First-principles data

Within r²SCAN+rVV10, CeHf$_{3}$Si$_{4}$ in Pm (remark: doubtful) is found to have an average DOS within approximately ±0.2 eV of the Fermi level of 0.589 states/eV per atom.
Within DFT (PBE), CdPbTe$_{2}$ in Imma (remark: doubtful: it includes the strain energy of another functional's geometry) is found to have a relative energy vs. R-3m ordering of 10.50 meV/atom.
As$_{2}$Cu$_{3}$I$_{2}$Ta in Cmm2 (biaxially strained by -0.75% in the (010) plane) was studied in DFT (PBEsol) (remark: doubtful), where its effective mass of electrons equals 0.94 m_0.
Within PET-OMAD-S (machine-learned potential), ordered Na$_{0.5}$Li$_{0.5}$S in P6$_{3}$/mmc (under uniaxial strain of +1.6% in the [1-100] direction, other dimensions fixed) is found to have a strain energy per atom of 0.777 meV/atom and a σ (uniaxial, tension positive) of 0.817 GPa.
Te3MoO12 in R-3 (+1% biaxial strain in the (0001) plane, other dimensions held) was studied in optB88-vdW, where its calculated energy band gap equals 1.1 eV.
Within WC, a two-dimensional structure of ordered W$_{0.25}$Mo$_{0.75}$S$_{0.25}$Se$_{1.75}$ (biaxial in-plane strain ε = -1%) (remark: doubtful) is found to have an IP of 5.4 eV.
ordered Sc$_{0.75}$In$_{0.25}$N in Fmmm was studied in DFT (PBEsol), where its volume equals 12 Å³/atom.
ordered Zr$_{0.5}$Ti$_{0.5}$CoP in P-4m2 was studied in DFT-LDA, where its incompressibility equals 203 GPa.
ordered Nb$_{0.5}$Ta$_{0.5}$TiSi$_{2}$ in Pmmm (P = 16 GPa) was studied in DFT (PBEsol), where its volume equals 14 Å³/atom.
KLaHf2Se6 in P4/mmm was studied in PET-OMAD-S (machine-learned potential), where its volume equals 27 Å³/atom.
Within DFT (r2SCAN), 10H-CSi in P3m1 (under uniaxial strain of +3.6% in the [1-100] direction, other dimensions fixed) (remark: doubtful) is found to have a strain energy per atom of 20.74 meV/atom.
SiWO5 in Pm (+1.5% biaxial strain in the (001) plane, other dimensions held) was studied in DFT (PBE) (remark: doubtful), where its effective mass of electrons equals 1.62 m_0.
α-N$_{4}$Si$_{3}$ in P31c (under uniaxial strain of -3% in the [1-100] direction) was studied in DFT (r2SCAN), where its calculated minimum direct band gap equals 5.519 eV. As measured, unstrained N4Si3 (P31c) has an optical gap of 5.6 eV (powder, diffuse reflectance edge).
Within MACE-MPA-0 (machine-learned potential), HfNiSi$_{2}$ in P4/mmm is found to have a volume of 14 Å³/atom.
HfPtSi$_{2}$ in Pmn2$_{1}$ (biaxially strained by -2.4% in the (001) plane) was studied in DFT (PBE), where its average DOS within approximately ±0.2 eV of the Fermi level equals 0.310 states/eV per atom and its mean in-plane normal stress in the tension-positive convention equals -6.219 GPa.
CNbOW in Pmma was studied in DFT (r2SCAN), where its enthalpy of formation equals -0.7 eV/atom.
CaMnN2 in P63/mmc (spins alternating (0001) planes) was studied in rSCAN, where its calculated energy band gap equals 0.8 eV.
Within DFT (PBEsol), a sheet of NbSnSe4 is found to have an average DOS within approximately ±0.2 eV of the Fermi level of 0.435 states/eV per atom.
YLuO3 in P3m1 (+3% biaxial strain in the (0001) plane) was studied in HSE06@PBE, where its calculated energy band gap equals 5.7 eV.
Within DFT (PBE), Mn$_{3}$Pr$_{2}$Sn$_{5}$ in Ibam (remark: 4f levels left out) is found to have a calculated k-mesh bandgap (can be wider than the actual bandgap, values under 0.1 eV given as 0) of 0.00 eV.
Within DFT (r2SCAN), rocksalt PbSe in Fm-3m (remark: without LO-TO splitting) is found to have a highest optical phonon frequency at Γ of 28 cm-1. As measured, it has a zone-centre TO phonon of 44 cm⁻¹ (300 K).
Within DFT (PBEsol), NZr in P6$_{3}$/mmc (remark: doubtful) is found to have an average nearest-neighbor distance ⟨d$_{NN}$⟩ of 2.158 Å and a Zr-site bond length averaged over the 4 nearest neighbours of 2.187 Å.
Within PET-OMat-S (machine-learned potential), Al$_{3}$As$_{2}$P in Cc is found to have an incompressibility of 72 GPa.
Within PET-OMat-S (machine-learned potential), B$_{2}$NSb in P-4m2 (remark: doubtful: it relaxed to a cell whose proportions differ from the given one's by over 8%) is found to have a volume of 12 Å³/atom.